Calculated properties

DFT (r2SCAN) predicts that RbTmO₂ (R3̄m) has a highest mode slope of 5.1 cm-1/GPa, a highest mode Gruneisen parameter of 0.97, a least Gruneisen parameter of modes from 50 cm-1 of 0.94 and a bulk modulus of 94 GPa.
DFT (r2SCAN) gives M-GdTaO₄ a highest mode slope of 2.8 cm-1/GPa, a highest mode Gruneisen parameter of 0.54, a least Gruneisen parameter of modes from 50 cm-1 of 0.2 and a bulk modulus of 156 GPa.
DFT (r2SCAN) gives LaRhIn (P6̄2m) a highest mode slope of 4.3 cm-1/GPa, a highest mode Gruneisen parameter of 2.30, a least Gruneisen parameter of modes from 50 cm-1 of 1.5 and a bulk modulus of 90 GPa.
DFT (r2SCAN) gives IrF4 (Fdd2) a highest mode slope of -0.7 cm-1/GPa, a highest mode Gruneisen parameter of -0.04, a least Gruneisen parameter of modes from 50 cm-1 of -0.05 and a bulk modulus of 34 GPa.
DFT (r2SCAN) predicts that A15 Nb3Sn (Pm-3n) (remark: In frozen waves, with the same functional and other k-points, the mode nearest to the one at 165 cm⁻¹ lies at 152, so that frequency is doubtful) has a highest mode slope of 2.6 cm-1/GPa, a highest mode Gruneisen parameter of 2.17, a least Gruneisen parameter of modes from 50 cm-1 of -0.4 and a bulk modulus of 170 GPa. As measured, Nb3Sn (Pm-3n) has a bulk modulus of 160 GPa (300 K).
DFT (r2SCAN) gives Y₃Mg₇Ru (P6₃/mmc) a highest mode slope of 10.2 cm-1/GPa, a highest mode Gruneisen parameter of 1.37, a least Gruneisen parameter of modes from 50 cm-1 of 0.3 and a bulk modulus of 44 GPa.
DFT (r2SCAN) predicts that La₃Ru₄Sn₁₃ (Pm3̄n) has a highest mode slope of 3.8 cm-1/GPa, a highest mode Gruneisen parameter of 1.59, a least Gruneisen parameter of modes from 50 cm-1 of 0.4 and a bulk modulus of 92 GPa.
DFT (r2SCAN) predicts that Ni₃FeSe₄ (P4̄3m) has a highest mode slope of 2.9 cm-1/GPa, a highest mode Gruneisen parameter of 0.45, a least Gruneisen parameter of modes from 50 cm-1 of -0.19 and a bulk modulus of 45 GPa.
DFT (r2SCAN) gives Cd2GeSiP4 (I-4) a highest mode slope of 8.2 cm-1/GPa, a highest mode Gruneisen parameter of 1.39, a least Gruneisen parameter of modes from 50 cm-1 of -1.1 and a bulk modulus of 78 GPa.
r2SCAN+rVV10 gives Ca2SnS4 (Pnma) a highest mode slope of 7.2 cm-1/GPa, a highest mode Gruneisen parameter of 0.82, a least Gruneisen parameter of modes from 50 cm-1 of -2.1 and a bulk modulus of 44 GPa.
DFT (r2SCAN) gives NaCl-type LuN (remark: In frozen waves, with the same functional and other k-points, the mode nearest to the one at 214 cm⁻¹ lies at 226, so that frequency is doubtful) a highest mode slope of 3.3 cm-1/GPa, a highest mode Gruneisen parameter of 2.86, a least Gruneisen parameter of modes from 50 cm-1 of 2.86 and a bulk modulus of 186 GPa.
DFT (r2SCAN) gives AgCrSnSe₂S₂ (Imm2) a highest mode slope of 6.5 cm-1/GPa, a highest mode Gruneisen parameter of 1.34, a least Gruneisen parameter of modes from 50 cm-1 of -0.9 and a bulk modulus of 70 GPa.
DFT (r2SCAN) gives RbMg(CO₃)F (P6̄2m) a highest mode slope of 6.0 cm-1/GPa, a highest mode Gruneisen parameter of 0.27, a least Gruneisen parameter of modes from 50 cm-1 of -0.4 and a bulk modulus of 69 GPa.
DFT (r2SCAN) predicts that LuBi₂O₄Br (P4/mmm) has a highest mode slope of 4.4 cm-1/GPa, a highest mode Gruneisen parameter of 0.54, a least Gruneisen parameter of modes from 50 cm-1 of 0.32 and a bulk modulus of 69 GPa.
r2SCAN+rVV10 predicts that CsScCl₃ (P6₃/mmc) (remark: In frozen waves, with the same functional and other k-points, the mode nearest to the one at 273 cm⁻¹ lies at 291, so that frequency is doubtful) has a highest mode slope of 8.4 cm-1/GPa, a highest mode Gruneisen parameter of 0.61, a least Gruneisen parameter of modes from 50 cm-1 of 0.4 and a bulk modulus of 22 GPa.
DFT (r2SCAN) predicts that CoGa₂Se₄ (I4̄) has a highest mode slope of 5.4 cm-1/GPa, a highest mode Gruneisen parameter of 0.94, a least Gruneisen parameter of modes from 50 cm-1 of 0.0 and a bulk modulus of 44 GPa.